Q: What does r2SCAN meta-GGA give for monoclinic TlHgO2 in C2, no. 5?
A: The D_calc is 10.81 g/cm3, the energy above the convex hull of competing phases is 133 meV atom⁻¹ and the DOS at the Fermi level is 0.34 per eV per atom.

Q: What does r2SCAN meta-GGA give for tetragonal ThCoSi3 in I4mm, no. 107?
A: The atomic volume is 16.3 Å^3/atom.

Task: estimate the r2SCAN meta-GGA result for SrNiO3 in Pnma.
Answer: atomic volume 12.0 Å^3/atom

Task: estimate the GGA-PBE result for layered antiperovskite Na4OI2.
Answer: magnetic moment 0.00 μ_B/atom

Task: estimate the r2SCAN meta-GGA result for tetragonal RhIrCu2Zn4 in P4/mmm, no. 123.
Answer: elastic shear modulus 56 GPa and Young's modulus (Y) 153 GPa

Q: What does r2SCAN meta-GGA give for LiMo3Se3 in P63/m?
A: The magnetic moment is 0.00 μ_B/atom.

Q: What does r2SCAN+rVV10 give for tetragonal HgGa2Te4 in I-42m, no. 121?
A: The atomic volume is 30.7 Å^3/atom.

When AgCl (Fm-3m) is measured, the band gap is 3.0 eV.
Task: estimate the HSEsol result for TlI-type AgCl.
Answer: calculated band-gap energy 1.67 eV